We ran PBEsol on rhombohedral Hf2CN (R-3m) ((0001) plane strained biaxially by +0.5%) and found that its volume is 11.9 Å³/atom.
We ran r2SCAN on rhombohedral Zr2W2C3 (R3m) ((0001) plane strained biaxially by -0.5%) and found that its volume is 12.6 Å³/atom.
When InGa3Al2N6 (Cm) (-0.75% biaxial strain in the (001) plane) is calculated with SevenNet-0 (machine-learned potential), the volume is 11.9 Å³/atom.
We ran MS2 on trigonal ordered Ga0.5Al0.5P (P3m1) and found that its volume is 20.3 Å³/atom.
We ran PBE on SrHfZn2 (P4/mmm) (+2% uniaxial strain along [001]) and found that its volume is 22.7 Å³/atom.
When trigonal SrLa2Hf3O9 (P-3m1) is calculated with PBEsol, the volume is 13.7 Å³/atom.
Measurements on BaRuO3 (R-3m) find a volume of 13.78 Å³/atom (diffraction). When cubic perovskite BaRuO3 (Pm-3m) is calculated with r2SCAN, the volume is 13.0 Å³/atom.
In experiments on VO2 (C2/m), the volume is 11.42 Å³/atom (diffraction). We ran PBEsol on VO2(B) (C2/m) and found that its volume is 11.1 Å³/atom.
When monoclinic InGa2BN4 (Pm) is calculated with LAK, the volume is 11.3 Å³/atom.
We ran PET-OMat-S (machine-learned potential) on cubic Pb2AlBiO6 (Fm-3m) (at a pressure of 4 GPa) and found that its volume is 13.0 Å³/atom.
In the lab, NiSi2 (Fm-3m) shows a volume of 13.17 Å³/atom (diffraction). We ran PET-OMat-S (machine-learned potential) on NiSi2 (Fm-3m) and found that its volume is 13.3 Å³/atom.
When orthorhombic ordered InP0.75As0.25 (Amm2) is calculated with PBE, the volume is 27.2 Å³/atom.
Measurements on BP (F-43m) find a volume of 11.77 Å³/atom (diffraction). We ran rev-vdW-DF2 on BP (P63/mmc) and found that its volume is 15.9 Å³/atom.
We ran PBE on TaNbP2 (Pmm2) (Pmm2 order with 38% unlike pairs) and found that its volume is 15.9 Å³/atom.
We ran RPBE on orthorhombic Ni2InSb (Immm) (at a pressure of 4 GPa) and found that its volume is 16.1 Å³/atom.
When orthorhombic ordered Ta0.5Nb0.5N (Ama2) ((100) plane strained biaxially by -0.8%) is calculated with PBE, the volume is 10.8 Å³/atom.
When monoclinic WGeSi (Cm) (-1.6% uniaxial strain parallel to [001]) is calculated with PET-OMat-S (machine-learned potential), the volume is 14.4 Å³/atom.
When orthorhombic FeNiB2 (Amm2) is calculated with PBE, the volume is 8.0 Å³/atom.
We ran LDA on MgCdHg3ZnTe6 (P1) (+1.2% uniaxial strain along [010]) and found that its volume is 32.3 Å³/atom.
Experiment gives unstrained InGaO3 (P63/mmc) a volume of 11.42 Å³/atom (diffraction). When monoclinic InGaO3 (Cm) (+1% uniaxial strain parallel to [001]) is calculated with LDA, the volume is 11.8 Å³/atom.
We ran GFN1-xTB (tight binding) on monoclinic Ga4Al2P3As3 (Cm) and found that its volume is 22.6 Å³/atom.
We ran rev-vdW-DF2 on GePSe3 (C2/m) and found that its volume is 25.5 Å³/atom.
When In3GaP4 (P-43m) (-3% biaxial strain in the (001) plane) is calculated with PBEsol, the volume is 23.3 Å³/atom.
When Ru3Ir2Co (P-3m1) (-0.75% uniaxial strain along [0001]) is calculated with PET-OMat-S (machine-learned potential), the volume is 13.6 Å³/atom.